DFT results

| formula | space group | case | theory | remark | result | expt. |
|---|---|---|---|---|---|---|
| HfMoGe | Pnma | - | LAK | - | density of states within about 0.4 eV of the Fermi energy 0.390 states/eV per atom | - |
| Nb₁₁W | Immm | (001) surface, film thickness 14.7 Å | GGA-PBEsol | - | surface energy γ 2.62 J/m² | - |
| MgCd₄HgTe₆ | Cm | P incorporated on the Te sublattice (P_Te) (site 1 of 6), 1 of 18 replaced | r2SCAN+D4 | - | substitution energy E_sub 1.61 eV | - |
| Ca₄PBr₅ | C2/m | - | r2SCAN meta-GGA | doubtful | reciprocal of the direction-averaged inverse hole effective mass 0.905 m₀ | - |
| aluminium thiophosphate (AlPS₄) | C2/m | 2D sheet, 3L | r2SCAN+D3(BJ) | - | energy of cleavage 0.31 J/m² | - |
| InGaSSe | - | 2D sheet | r2SCAN+rVV10 | doubtful | IP 6.13 eV | - |
| beta-tantalum heminitride | - | Ag incorporated on the Ta sublattice (Ag_Ta), 1 of 18 replaced | HSE06 hybrid DFT | doubtful: it includes the strain energy of another functional's geometry | substitution energy E_sub 3.67 eV | - |
| MgPtO₃ | R3c | - | HSE06 hybrid DFT | - | theoretical lowest direct band-gap energy E_dir 2.804 eV | - |
| HfW2O8 | P-3m1 | sheet, 1 layer | HSE06+D3 | - | IP 10.16 eV | - |
| SrFe₂NAs | Cmcm | (100) surface, film thickness 3.9 Å | r2SCAN meta-GGA | - | density of states within about 0.2 eV of the Fermi energy 0.796 states/eV per atom | - |
| Ba₂ZnO₃ | C2/c | P incorporated on the O sublattice (P_O) (site 3 of 4), 1 of 12 replaced | HSE06 hybrid DFT | - | substitution energy E_sub 4.99 eV | - |
| NbNiSn | P6₃/mmc | neutral Sn-on-Nb antisite (Sn_Nb), 36-atom host supercell | GGA-PBEsol | - | density of states within about 0.4 eV of the Fermi energy 0.755 states/eV per atom | - |
| Ca₂MnBr₆ | C2/m | 2D sheet, 1L nanosheet | HSE12s | - | reciprocal of the direction-averaged inverse hole effective mass 1.048 m₀; maximum local spin moment 4.717 μ_B | - |
| Zr4TiO5 | C2/m | - | GGA-PBEsol | - | average volume per atom 12.6 Å3/atom | - |
| V₄InC₂As | P-6m2 | Cr incorporated on the vanadium sublattice (Cr_V) (site 2 of 2), 1 of 16 replaced | r2SCAN meta-GGA | - | substitution energy E_sub 1.25 eV | - |
| AgH₄WNS₄ | I-4 | - | r2SCAN+D3(BJ) | - | unit-cell edge length a 7.886 angstrom; lattice parameter c 5.829 angstrom | a = 7.971, c = 5.839 Å (powder diffraction) |
| Ca₄Au₅Si₃ | Cm | Sb incorporated on the Si sublattice (Sb_Si) (site 3 of 3), 1 of 9 replaced | r2SCAN+D3(BJ) | - | density of states within about 0.4 eV of the Fermi energy 0.304 states/eV per atom | - |
| KNaCdSnS4 | I-4 | (100) surface, 7.0 Å film | HSE06 hybrid DFT | - | IP 6.61 eV | - |
| TiAgAl₂ | P4mm | - | r2SCAN+SOC | doubtful: it includes the strain energy of another functional's geometry | formation energy per atom -0.11 eV atom⁻¹ | - |
| In₃GaTe₂Se₂ | P3m1 | neutral missing Ga atom (v_Ga) (site 1 of 2), pure-element reservoirs, 48-atom supercell | r2SCAN+D3(BJ) | - | E_f 2.39 eV | - |
| TaW₂Mo₂ | R-3m | (0001) surface, film thickness 4.6 Å | HSE03 | - | density of states within about 0.2 eV of the Fermi energy 0.987 states/eV per atom | - |
| ZnSi₂O₅ | Cmcm | (001) surface, film thickness 9.7 Å | mTASK | - | IP 7.49 eV | - |
| monoclinic cesium trichlorostannate | - | - | PET-MAD-S 1.6+D3(BJ) (machine-learned potential) | doubtful: it relaxed to a cell whose proportions differ from the given one's by over 8% | average volume per atom 33.7 Å3/atom | volume = 34.30 Å³/atom (diffraction) |
| Ag₂HfCl₆ | P-31m | 2D sheet, 3L | r2SCAN+D3(BJ) | - | energy of cleavage 0.20 J/m² | - |